Computed values

ZrVC in Cmmm, on the lattice of TiVC / AM05 / theoretical band gap 0.00 eV
LiGeN in P63mc, no. 186 / vdW-DF3-opt1 / theoretical band gap 1.46 eV
C54 TiSi2 in Fddd, +2.4% uniaxial strain along [100] / HSE06 / theoretical band gap 0.00 eV [experiment: unstrained TiSi2 (Fddd): band gap = 0 eV (a metal, no gap)]
α-Si3N4, shear strain of +4.5% between the [0001] and [11-20] directions / GW (G0W0@r2SCAN) / theoretical band gap 6.45 eV [experiment: unstrained Si3N4 (P31c): optical gap = 5.6 eV (powder, diffuse reflectance edge)]
TiPS in P4/nmm, no. 129 / HISS / theoretical band gap 0.00 eV
Sr7CaAs4 in R3m, no. 160 / HISS / theoretical band gap 0.00 eV
HfInN2 in P4/mmm, no. 123 / BLYP / theoretical band gap 0.00 eV
B2Al4AsSb5 in P3m1, no. 156 / LDA / theoretical band gap 0.00 eV
Ba3Pt3AlZn2In3 in Cm, no. 8 / PBEsol / theoretical band gap 0.00 eV
Rb6Te2SeS in P3, no. 143 / HSE06 / theoretical band gap 2.52 eV
TaInS2 in P-6m2 / HSE06 / theoretical band gap 0.00 eV
B2 CoAl in Pm-3m, no. 221, +3% isotropic strain within the (111) plane / HSE06 / theoretical band gap 0.00 eV [experiment: unstrained CoAl (Pm-3m): band gap = 0 eV (metallic, no gap)]
Hf5TiS6 in P-62m / HSE06 / theoretical band gap 0.00 eV
PbTi2O5 in Pmmn, no. 59, under 4.5 GPa / evGW0@PBEsol / theoretical band gap 4.22 eV
NbAu2 in P6/mmm, no. 191, under 12 GPa / WC / theoretical band gap 0.00 eV
InAsS4 in I-4, no. 82, fixed InPS4 cell / DD-r2SCANH / theoretical band gap 3.21 eV
D022-MgAl3 in I4/mmm, no. 139 / HISS / theoretical band gap 0.00 eV
Ga7As4Sb3 in R3m, no. 160, under 8 GPa / HISS / theoretical band gap 0.99 eV
CaFeCoP2 in I-4m2, on the lattice of BaFeCoP2 / r²SCAN / theoretical band gap 0.00 eV
RuAg3 in P-6m2 / HISS / theoretical band gap 0.00 eV
Sr2AgAl in Fm-3m, no. 225, fixed Sr2AgZn cell / HSEsol / theoretical band gap 0.00 eV
Mg3BN3 in P4/mmm, no. 123 / HSE06 / theoretical band gap 1.20 eV
Sc4N2O3 in C2/m, no. 12 / PBEsol / theoretical band gap 1.87 eV
V4AuSiC2 in P-6m2 / PBEsol+DMFT / theoretical band gap 0.00 eV
Ni4BC in P4/mmm, no. 123 / r²SCAN / theoretical band gap 0.00 eV
Ga4Al2Sb5As in C222 / HSE06 / theoretical band gap 0.00 eV
wolframite-type ZnWO4, -1.2% strain applied along the [001] axis / evGW0@r2SCAN / theoretical band gap 4.90 eV
LaYBi in Fmmm, no. 69 / PBEsol / theoretical band gap 0.00 eV
ScWN3 in Pm, no. 6, fixed YWN3 cell / AM05 / theoretical band gap 0.42 eV
CdSiP2 in I-42d / GLLB-SC / theoretical band gap 2.37 eV [experiment: band gap = 2.2 eV]
K2S2O5 in P21/m, no. 11, -2.25% isotropic strain within the (001) plane / r²SCAN / theoretical band gap 3.82 eV
MoIr5 in Cmmm, no. 65, under 8 GPa / HSE06 / theoretical band gap 0.00 eV